With LDA, we obtain for SrNiF6 in R-3m (under 16 GPa pressure) a calculated smallest direct gap of 1.409 eV.
With LDA, we obtain for NaBiS2 in R-3m a calculated smallest direct gap of 1.383 eV. When NaBiS2 (alloy, Fm-3m) is measured, the band gap is 1.4 eV (nanostructure, optical absorption).
With B3PW91, we obtain for Mg3Cd2HgS6 in P3m1 a calculated smallest direct gap of 2.410 eV.
With HSE06, we obtain for ordered SrGe2Sb1.5As0.5 in Cm (keeping the Sr2Sn4Sb3As lattice) a calculated smallest direct gap of 0.254 eV.
With HISS, we obtain for GaPO4 in I-4 a calculated smallest direct gap of 8.127 eV. As measured, GaPO4 (P3121) has a band gap of 7.1 eV.
Calculations on PoCl in C2/m (ε_biax = +1.5% in the (001) plane) with HISS yield a calculated smallest direct gap of 1.242 eV.
With LDA, we obtain for Al2B6N5P3 in P3m1 a calculated smallest direct gap of 1.044 eV.
With DD-r2SCANH, we obtain for HgZn4Se3Te2 in Imm2 a calculated smallest direct gap of 1.486 eV.